Computed values

Task: estimate the hybrid DFT (HSE06) result for AlAgK2H6 in I4/mmm.
Answer: calculated Eg 1.33 eV

Q: What does hybrid DFT (HSE06) give for Ruddlesden-Popper Sr2TiO4 in I4/mmm?
A: The calculated Eg is 3.52 eV.
As measured, it has an optical gap of 3.46 eV (from a Tauc plot for an indirect gap, at an unstated temperature, by diffuse reflectance, on a powder).

Q: What does hybrid DFT (HSE06) give for AlAg2SbSe4 in P1?
A: The calculated Eg is 1.37 eV.

Q: What does hybrid DFT (HSE06) give for Au6AlBi in P4/mmm?
A: The calculated Eg is 0.00 eV.

Q: What does DFT (r2SCAN) give for L12 RhMn3 in Pm-3m?
A: The calculated Eg is 0.00 eV.

Task: estimate the hybrid DFT (HSE06) result for NiCd2Rb3F9 in P-3m1.
Answer: calculated Eg 5.24 eV

Q: What does DFT (r2SCAN) give for GaPd2La6 in Immm?
A: The calculated Eg is 0.00 eV.

Q: What does hybrid DFT (HSE06) give for V2AlScO6 in P1?
A: The calculated Eg is 2.61 eV.

Task: estimate the hybrid DFT (HSE06) result for ordered Rb0.75Li0.25Si in Pnma.
Answer: calculated Eg 1.96 eV

Q: What does DFT (r2SCAN) give for VSc3Na4Se8 in R-3m?
A: The calculated Eg is 0.61 eV.

Q: What does hybrid DFT (HSE06) give for FeCaP2O7 in P-1?
A: The calculated Eg is 4.20 eV.

Task: estimate the DFT (r2SCAN) result for ZnPd3Y3 in Cmcm.
Answer: calculated Eg 0.00 eV

Q: What does DFT (r2SCAN) give for SnTlEuNa in F-43m?
A: The calculated Eg is 0.00 eV.

Q: What does DFT (r2SCAN) give for CuTi6Te2 in P-62m?
A: The calculated Eg is 0.00 eV.

Task: estimate the hybrid DFT (HSE06) result for HfAg3TlTe4 in P-43m.
Answer: calculated Eg 2.35 eV

Q: What does hybrid DFT (HSE06) give for MgSbF6 in R-3?
A: The calculated Eg is 1.29 eV.